Simulation summary

CdHg2Mg2S4Se in Imm2
functional: DFT-PBEsol
cell volume per atom: 20 Å³ per atom

CrB in Cmcm
functional: DFT-PBEsol
cell volume per atom: 8 Å³ per atom
lab value: volume 8.50 Å³/atom (diffraction)

Pd<sub>3</sub>Au<sub>3</sub>Ag<sub>3</sub>In<sub>5</sub>Sn in R3
functional: PET-OMat-S (machine-learned potential)
cell volume per atom: 21 Å³ per atom

Cu<sub>2</sub>ZnSiO<sub>4</sub> in C2/m
functional: DFT-PBEsol
cell volume per atom: 10 Å³ per atom

TaVFe in P4/nbm
functional: DFT-PBEsol
cell volume per atom: 14 Å³ per atom

PdPt<sub>3</sub>P<sub>2</sub>Te<sub>6</sub> in C2/m
functional: MACE-MPA-0 (machine-learned potential)
cell volume per atom: 25 Å³ per atom

CdTe in C2
functional: MACE-MPA-0 (machine-learned potential)
cell volume per atom: 32 Å³ per atom
lab value: CdTe (F-43m): volume 34.01 Å³/atom (diffraction)

BaSrRhGe in R3m
functional: r²SCAN+SOC
cell volume per atom: 35 Å³ per atom

Ta<sub>2</sub>Mo<sub>4</sub>B<sub>3</sub>C in Amm2
functional: DFT-PBEsol
cell volume per atom: 11 Å³ per atom

Mn2Pd3Au6 in C2/m
functional: PET-OMat-S (machine-learned potential)
cell volume per atom: 17 Å³ per atom

Hf<sub>4</sub>ZrS<sub>10</sub> in C2/m
functional: rev-vdW-DF2
cell volume per atom: 22 Å³ per atom

RbAu<sub>2</sub>PSe<sub>4</sub> in I222
functional: DFT (LDA)
remark: doubtful: it relaxed to a cell whose proportions differ from the given one's by over 8%
cell volume per atom: 26 Å³ per atom

Ta<sub>8</sub>Cr in I4/mmm
functional: DFT (r2SCAN)
cell volume per atom: 17 Å³ per atom

ordered BeSn₀.₅Si₀.₅SbAs in No. 1
functional: DFT-PBEsol
cell volume per atom: 23 Å³ per atom

Ti<sub>5</sub>Co<sub>4</sub>Cu in P4/mmm
functional: DFT-PBEsol
cell volume per atom: 13 Å³ per atom

WGeSi in Fmm2
functional: PET-OMAD-S (machine-learned potential)
cell volume per atom: 14 Å³ per atom

Ba<sub>2</sub>TiSnO<sub>6</sub> in P4/mmm
functional: DFT-PBEsol
cell volume per atom: 13 Å³ per atom

ZnCN<sub>2</sub> in I-42d
functional: DFT-PBEsol
cell volume per atom: 13 Å³ per atom
lab value: volume 13.16 Å³/atom (293 K, diffraction)

Ti<sub>6</sub>Pb<sub>2</sub>O in P-3m1
functional: SevenNet-0 (machine-learned potential)
cell volume per atom: 17 Å³ per atom

Ca<sub>2</sub>CuSb in I4/mmm
functional: DFT (r2SCAN)
cell volume per atom: 26 Å³ per atom

PbGaF<sub>5</sub> in C2/c
functional: DFT-PBEsol
cell volume per atom: 16 Å³ per atom

NbIr<sub>8</sub> in I4/mmm
functional: DFT (r2SCAN)
cell volume per atom: 15 Å³ per atom

Mo<sub>3</sub>WAu<sub>8</sub> in Imm2
functional: MACE-MPA-0 (machine-learned potential)
cell volume per atom: 17 Å³ per atom

W<sub>2</sub>SO<sub>5</sub> in P4mm
functional: PET-OMAD-S (machine-learned potential)
cell volume per atom: 18 Å³ per atom

La3Ag3Ga6Al2In in F222
functional: optPBE-vdW
cell volume per atom: 22 Å³ per atom

Mg3CdCu6Si2 in P3m1
functional: DFT-PBEsol
cell volume per atom: 14 Å³ per atom

KLuO<sub>2</sub> in R-3m
functional: DFT (r2SCAN)
cell volume per atom: 15 Å³ per atom

lithium niobate-type ZnGeO<sub>3</sub>
functional: DFT (r2SCAN)
cell volume per atom: 10 Å³ per atom

Zr<sub>2</sub>Pt<sub>2</sub>GaBi in I-42d
functional: DFT (r2SCAN)
cell volume per atom: 21 Å³ per atom

MgLaSn in Fmmm
functional: hybrid DFT (HSE06)
cell volume per atom: 29 Å³ per atom

Ta4NbTe4 in I4/m
functional: HSE12s
cell volume per atom: 21 Å³ per atom

Co5Pd3 in R3m
functional: DFT-PBEsol
cell volume per atom: 12 Å³ per atom